crystal	symmetry	functional	electronic permittivity	refractive index	birefringence	reflectance below the gap	electronic polarisability [Å³ per formula unit]	lab value
double perovskite La<sub>2</sub>CoMnO<sub>6</sub>	P2<sub>1</sub>/c, monoclinic	HSE06	5.87	2.42	0.023	0.173	17.5	electronic permittivity = 3.84 (monoclinic double perovskite, ceramic, 300 K, infrared reflectivity)